Simulation summary

Calculations on a (110)-oriented B2 AlSc surface [Pm-3m] (film thickness 11.8 Å) with RPBE yield a theoretical band gap of 0.00 eV.
Calculations on Cu4OS [P-43m] with hybrid DFT (HSE06) yield a theoretical band gap of 2.36 eV.
Calculations on a (100)-oriented Mg5O6Zn surface [C2/m] (film thickness 12.7 Å) with DFT (PBE) yield a theoretical band gap of 3.33 eV.
With DFT (PBEsol), we obtain for MgO3S2Zn4 [Cm] a theoretical band gap of 0.80 eV.
With PBE0@PBE, we obtain for BNbO4 [I41/amd] a theoretical band gap of 5.39 eV.
With rVV10, we obtain for a (001)-oriented rock-salt CHf surface (film thickness 7.0 Å) a theoretical band gap of 0.00 eV.
Calculations on GaO3Sc [Cm] with RPBE yield a theoretical band gap of 2.99 eV.
With DFT (PBE), we obtain for BaO6SrTi2 [P4/mmm] a theoretical band gap of 1.85 eV. In experiments on Ba0.5Sr0.5TiO3 (alloy, Pm-3m), the optical gap is 3.05 eV (film, spin-coated at 5500 rpm on Si(100), annealed 850 C, reflectance Tauc plot).
With vdW-DF2, we obtain for the (11-20) surface of gray As [R-3m] (13.3 Å film) (remark: doubtful: so small a gap may close between the k-points) a theoretical band gap of 0.05 eV. In the lab, bulk As (Cmce) shows a band gap of 0.29 eV (quoted from a scanning tunnelling study).
Calculations on 2H-AlN with DFT-LDA yield a theoretical band gap of 4.29 eV. Experimentally, it has a band gap of 6.2 eV (2H, 300 K).
Calculations on a two-dimensional (2D) nanosheet of GaInS2 [R3m] (1 layer thick) with HSE06@PBE yield a theoretical band gap of 2.86 eV.
With HSE06@PBE, we obtain for CsI2In [P-3m1] a theoretical band gap of 2.99 eV.
With rev-vdW-DF2, we obtain for Fe2HfMgRe2 [Pm] a theoretical band gap of 0.00 eV.
With DFT (PBE), we obtain for a thin (0001)-oriented layer of N4Si3 (approximately 7 Å thick, with As on the outermost N sites) a theoretical band gap of 1.27 eV.
With r2SCANh, we obtain for InN6Si2YZn2 [P1] a theoretical band gap of 3.04 eV.
With PBE0@PBE, we obtain for a (11-20)-oriented Al2BInP4 surface [P3m1] (film thickness 5.6 Å) a theoretical band gap of 1.76 eV.
Calculations on a (110)-oriented GePb surface [F-43m] (film thickness 13.7 Å) with DFT (PBE) yield a theoretical band gap of 0.00 eV.
Calculations on GeNiTi half-Heusler with PBE0 yield a theoretical band gap of 1.55 eV.
Calculations on the (11-20) surface of InAlP2 [R3m] (9.9 Å film) with hybrid DFT (HSE06) yield a theoretical band gap of 1.74 eV. Measurements on In0.5Al0.5P (zincblende random alloy, F-43m) find a smallest direct gap of 2.6 eV (film, low-temperature optical absorption).
With HSE06@PBE, we obtain for Mg2GeSiO6 [Cc] a theoretical band gap of 5.47 eV.
With hybrid DFT (HSE06), we obtain for AlAsIn2P2 [Imm2] a theoretical band gap of 1.68 eV.
With optB88-vdW, we obtain for a (100)-oriented SbSn surface [I-4m2] (film thickness 9.1 Å) a theoretical band gap of 0.00 eV. As measured, bulk SbSn (alloy, R-3m) has a band gap of 0 eV (metallic, no gap).
With HSE06@PBE, we obtain for a two-dimensional (2D) nanosheet of InTe [P-6m2] (3-layer) a theoretical band gap of 1.14 eV. In experiments on InTe (P63/mmc), the band gap is 1.8 eV (film, 2 layers, scanning tunnelling spectroscopy).
Calculations on a (11-20)-oriented wurtzite MgTe surface (film thickness 6.8 Å) with hybrid DFT (HSE06) yield a theoretical band gap of 3.49 eV. As measured, bulk MgTe (β, wurtzite, P63mc) has a band gap of 3.49 eV (direct).